(211)-oriented V-phase Sc₂AlSi₂ surface by DFT (PBEsol) → E_vac − EF 4.14 eV
CsCN₃ in No. 2 by HSE06 hybrid DFT → calculated bandgap 4.63 eV
CAsOF₇ in No. 2 by rev-vdW-DF2 → E_form -1.90 eV atom⁻¹
ScMgB₄ in No. 71 by r2SCAN meta-GGA → calculated density 3.17 g/cm3, signed distance to the hull of all other phases (positive above) 5 meV per atom, cohesive energy per atom 5.62 eV atom⁻¹, density of states at the Fermi energy 0.17 per eV per atom
Ba₂MnO₃ in No. 15 by r2SCAN+U → mean atomic volume 17.8 Å3/atom [experiment: Ba2MnO3 (Cc): volume 17.88 Å³/atom (diffraction)]
(210)-oriented perovskite-type YRh₃B surface by r2SCAN+rVV10 → γ_surf 2.68 J/m²
W₅Si₉P in No. 107 by r2SCAN meta-GGA → total magnetic moment per atom 0.00 μB per atom
L12 TiIr₃ by r2SCAN meta-GGA → calculated density 18.17 g/cm3, signed distance to the hull of all other phases (positive above) -109 meV per atom, cohesive energy per atom 7.27 eV atom⁻¹, density of states at the Fermi energy 0.67 per eV per atom
CrMoSe₂S₂ in No. 26 by r2SCAN+rVV10 → calculated density 5.41 g/cm3, signed distance to the hull of all other phases (positive above) 135 meV per atom, cohesive energy per atom 4.25 eV atom⁻¹
Zn₃Al₂As₄ in No. 38 by HSE06 hybrid DFT → mean atomic volume 21.4 Å3/atom
Sn₂As₅ in No. 12 by r2SCAN meta-GGA → bulk elastic modulus 28 GPa
BaLaScZrO₆ in No. 7 by r2SCAN meta-GGA → mean atomic volume 14.1 Å3/atom
bismuth copper selenium oxide (BiCuOSe) in No. 129, (102)-oriented surface by r2SCAN meta-GGA → ionisation energy 4.03 eV
trilithium tantalate (Li₃TaO₄) in No. 12 by DFT (PBEsol) → mean atomic volume 9.3 Å3/atom [experiment: Li3TaO4 (C2/c): volume 9.43 Å³/atom (293 K, diffraction)]
BaWS4 in I41/a by G0W0 from r2SCAN → calculated minimum direct G0W0 band gap without excitonic effects 2.90 eV
beta-iron disilicide by perturbation theory (r2SCAN) → ε_inf specified in the AMSET settings 21.0